Simulation summary

At the DFT (PBE) level, Sb2BiBrI2 (100) [#4] (8.7 Å slab) shows a surface energy σ of -0.01 J/m2.
According to DFT (r2SCAN), a sheet of 1T-NbSe2 [P-3m1] (2 layers) has a DOS within ~0.2 eV of E_F of 0.552 states/eV per atom.
Experimentally, Si (Fd-3m) has a volume of 20.02 Å³/atom (diffraction). At the DFT (LDA) level, Si shows a volume per atom of 19.6 A^3/atom.
When undoped In2Ge2O7 (C2/m) is measured, the band gap is 4.43 eV. According to DFT (PBEsol), Pb on the In site in In2Ge2O7 [#227] (on 1 of 8 sublattice sites) has a computed maximum gap around the Fermi energy of 0.554 eV and a computed highest occupied to lowest unoccupied eigenvalue gap of 0.000 eV.
According to DFT (PBEsol), the (100) surface of CaMn2Ge2 [I4/mmm] (7.9 Å film) has a magnetization M of 0.90 Bohr magnetons per atom.
According to DFT (PBEsol), the (001) surface of CrB-type CaSi [Cmcm] (9.7 Å film) has a mean NN distance of 2.730 Å, a slab thickness between the outermost nuclei of 8.189 Å and a min. internuclear distance of 2.368 Å.
At the rev-vdW-DF2 level, Sb substituting for W (site 1 of 3) in W3MoSe7Te [Cm] (1 in 6) (remark: doubtful: it includes the strain energy of another functional's geometry) shows an energy of substitution of 3.81 eV.
According to vdW-DF-cx, the (11-20) surface of CsRbClI [R3m] (5.1 Å film) (remark: doubtful: it includes the strain energy of another functional's geometry) has a surface energy σ of 0.23 J/m2.
At the MS2 level, Pb on the Zr site (next to 2 C and 4 N) in Zr4CN3 [#221] (25% Pb-doped) shows a DOS within ~0.4 eV of E_F of 0.305 states/eV per atom.
According to DFT (LDA), the (11-20) surface of Hg4ZnS5 [R3m] (6.2 Å film) has a conduction band minimum below the vacuum level of 4.82 eV.
According to PET-OMAD-S (machine-learned potential), a neutral vacant Ge site in Si4GeC3 [#215] (32-atom supercell, referenced to the pure elements) has an E_form of 0.90 eV.
At the r2SCAN+rVV10 level, the (111) surface of AcH2 [Fm-3m] (16.9 Å film) shows a DOS within ~0.2 eV of E_F of 0.229 states/eV per atom.
According to DFT (r2SCAN), Ba4HfTiZr2O12 [#139] has a ΔH_f of -3.62 eV/atom.
Experimentally, Na2SO4 (Fddd) has a formation enthalpy of -2.0499 eV/atom (298 K). According to DFT (LDA), thenardite (Na2SO4) [Fddd] (remark: doubtful: it includes the strain energy of another functional's geometry) has a ΔH_f of -2.04 eV/atom.
At the DFT (PBE) level, Ag3Pd [Pm-3m] shows a DOS within ~0.4 eV of E_F of 0.265 states/eV per atom, a Hill shear modulus of 33.56 GPa, a Hill Young's modulus E_H of 91.13 GPa, a ΔH_mix from the Fm-3m end members Ag and Pd of -53.15 meV/atom, a polycrystalline Poisson's ratio ν (Hill average) of 0.357 and a longitudinal sound velocity v_l (polycrystalline) of 3.822 km s⁻¹.
At the DFT (r2SCAN) level, CuPt-ordered InGaSb2 (11-20) (9.1 Å slab) shows a surface energy σ of 0.45 J/m2.
According to DFT (PBE), GeCSi6 [#111] has a computed E_g of 0.00 eV.
At the DFT (PBEsol) level, Al3As2Sb (100) [#44] (6.2 Å slab) shows a surface energy σ of 0.77 J/m2.
According to DFT (LDA), ScAl2N3 [#8] has a volume per atom of 11.3 A^3/atom.
At the DFT (PBEsol) level, HfSn2N4 [P21/m] shows a CBM effective mass of 0.29 m_e.
At the PBE+D3(BJ) level, a sheet of GeSSe [P21/m] (2 layers) shows a mean NN distance of 2.461 Å, a thickness excluding van der Waals radii of 8.932 Å and an average interlayer distance d of 5.877 Å.
At the revTPSS level, B2 RuAl [#221] shows a DOS within ~0.4 eV of E_F of 0.728 states/eV per atom.
At the DFT (PBEsol) level, the (110) surface of TiGeSi [F222] (8.4 Å film) shows a vacuum work function of 4.07 eV.
At the DFT (PBE) level, gamma-CsPbBr3 (010) (9.3 Å slab) shows a conduction band minimum below the vacuum level of 2.72 eV.
According to DFT (PBE), Fe2PtNi (110) [#47] (8.6 Å slab) has a magnetization M of 1.72 Bohr magnetons per atom.
According to DFT (LDA), Mg3NP (100) [#62] (8.9 Å slab) has a computed direct band gap of 1.067 eV.
At the DFT (PBEsol) level, RuNiAl2 (110) [#123] (8.4 Å slab) shows a DOS within ~0.2 eV of E_F of 0.544 states/eV per atom.
According to DFT (PBEsol), Sb on the Sn site in ZnSnSe2 [#6] (on 1 of 8 sublattice sites) has a computed highest occupied to lowest unoccupied eigenvalue gap of 0.000 eV.
At the DFT (r2SCAN) level, Mg3SSeTe (100) [#44] (10.7 Å slab) shows an ionization potential (IP) of 5.73 eV.
According to PBE0, SnGeSiN4 [Pm] has a computed maximum gap around the Fermi energy of 3.609 eV and a computed highest occupied to lowest unoccupied eigenvalue gap of 3.609 eV.
According to MACE-MPA-0 (machine-learned potential), NaBa2O6Cl [#225] has a highest Γ-point phonon frequency of the simulation cell of 527.7 cm⁻¹.
When SiO2 (phase not stated) is measured, the electron affinity is 0.9 eV. According to DFT (PBEsol), the (100) surface plane of low cristobalite (SiO2) (5.0 Å slab) has a conduction band minimum below the vacuum level of 2.87 eV.